Calculated properties

InAl4Sb5 (11-20) (R3m), 8.8 Å film by DFT (PBEsol) => theoretical min. direct gap 1.083 eV
LaCuOTe (P4/nmm) by DFT (PBEsol) => theoretical min. direct gap 1.091 eV; vs measured: band gap = 2.4 eV (powder, optical measurement)